Sr15Cu32MgO32 in C2
functional: B3LYP
V/N: 16 Å³ per atom

BaSrNiWO6 in F-43m
functional: DFT-HSE06
V/N: 13 Å³ per atom

Ti-Pt compound TiPt8 in I4/mmm
functional: DFT-r2SCAN
V/N: 15 Å³ per atom
experiment: volume 14.96 Å³/atom (diffraction)

Rh4GeAs3 in Pm
functional: DFT-r2SCAN
V/N: 15 Å³ per atom